At the PET-OMat-S+D3(BJ) (machine-learned potential) level, trigonal Sn2TiS3Se3 [P3m1] (+2.4% isotropic strain within the (0001) plane) shows an atomic volume of 23.3 Å3/atom.
According to vdW-DF-C09, orthorhombic PbSnO2 [Cmc2_1] (+3% isotropic strain within the (001) plane) has an atomic volume of 18.0 Å3/atom.
According to DFT-PBEsol, trigonal In2AuCu2 [P3m1] has an atomic volume of 17.4 Å3/atom.
At the PET-OMat-S (machine-learned potential) level, GeBi2Te4 [I-4m2] shows an atomic volume of 34.2 Å3/atom. Experimentally, GeBi2Te4 (R-3m) has a volume of 29.61 Å³/atom (diffraction).
At the EAM (force field) level, hexagonal Co3Ta [P6_3/mmc] (P = 5 GPa) shows an atomic volume of 12.0 Å3/atom. Experiment gives Co3Ta (Pm-3m) at ambient pressure a volume of 12.36 Å³/atom (diffraction).
According to DFT (LDA), CuPt-ordered GaInAs2 [R3m] has an atomic volume of 24.9 Å3/atom.
At the SevenNet-l3i5 (machine-learned potential) level, rhombohedral Sn2CdMgO6 [R3] (P = 4 GPa) shows an atomic volume of 12.2 Å3/atom.
According to GFN1-xTB (tight binding), trigonal SnSi4C5 [P3m1] (under uniaxial strain of -2% in the [1-100] direction) has an atomic volume of 11.5 Å3/atom.
At the PET-OMat-S (machine-learned potential) level, LiCaAlF6 [P-31c] (-1.5% biaxial strain in the (0001) plane) shows an atomic volume of 11.9 Å3/atom. As measured, unstrained LiCaAlF6 (P-31c) has a volume of 11.63 Å³/atom (diffraction).
According to DFT-PBE, monoclinic Zr3CN2 [C2/m] (C2/m ordered phase, 44% dissimilar pairs) has an atomic volume of 12.5 Å3/atom.
According to DFT (LDA), tetragonal MnCdTe2 [P4/mmm] (remark: not the ground state) has an atomic volume of 24.9 Å3/atom.
At the DFT-PBEsol level, trigonal PdMnSbBi [P3m1] shows an atomic volume of 21.0 Å3/atom.
At the LAK level, WC-type niobium mononitride (-3% isotropic strain within the (0001) plane) shows an atomic volume of 10.6 Å3/atom. Measurements on unstrained NbN (P-6m2) find a volume of 10.44 Å³/atom (diffraction).
According to DFT-PBEsol, Mo3N2 [R3m] has an atomic volume of 11.0 Å3/atom.
According to PET-MAD-S 1.6 (machine-learned potential), trigonal Cd2SSe [P3m1] has an atomic volume of 27.0 Å3/atom.
According to rev-vdW-DF2, hexagonal HgGeNP [P-6m2] has an atomic volume of 19.2 Å3/atom.
At the MACE-MPA-0 (machine-learned potential) level, Ag3Cu3Sn2 [Pmm2] shows an atomic volume of 17.1 Å3/atom.
At the DFT-PBEsol level, tetragonal In2Sc2YN5 [I4mm] shows an atomic volume of 12.4 Å3/atom.
According to DFT (LDA), orthorhombic Sn2SSe [Amm2] has an atomic volume of 24.2 Å3/atom.
According to DFT-PBEsol, willemite-II silicon nitride [I-43d] (P = 12 GPa) has an atomic volume of 9.2 Å3/atom. As measured, Si3N4 (P63/m) at ambient pressure has a volume of 10.42 Å³/atom (diffraction).
According to DFT-PBEsol, 10H-zinc(II) sulfide (initial structure: P63mc) has an atomic volume of 19.2 Å3/atom. In the lab, it shows a volume of 19.76 Å³/atom (10-layer polytype, diffraction).
According to DFT-PBE, rhombohedral GaAlIn2O6 [R3] (-2% isotropic strain within the (0001) plane) has an atomic volume of 10.8 Å3/atom.
At the r2SCAN+rVV10 level, orthorhombic NbBiPb2O6 [Pmm2] (P = 4 GPa) shows an atomic volume of 15.6 Å3/atom.
At the DFT (r2SCAN) level, monoclinic Ga2AlInO6 [Cm] (under uniaxial strain of +3.6% in the [100] direction) shows an atomic volume of 10.8 Å3/atom.